First-principles data

1. rhombohedral Li$_{2}$ZrWO$_{6}$ [R3]: TPSS calculated minimum direct energy gap 3.374 eV
2. monoclinic WSTe [Pm], under biaxial strain of -1% in the (001) plane: PBE0@PBE calculated minimum direct energy gap 1.920 eV
3. tetragonal Hf$_{3}$GeO$_{8}$ [P4/mmm]: HSE06@PBE (remark: doubtful: the step to a band edge, which was taken from another method's bands, may not hold here) calculated minimum direct energy gap 1.327 eV
4. tetragonal PbHfO$_{3}$ [I4/mcm]: LAK calculated minimum direct energy gap 2.997 eV; vs experimental value: PbHfO3 (perovskite, Pbam): band gap 3.4 eV (optical measurement)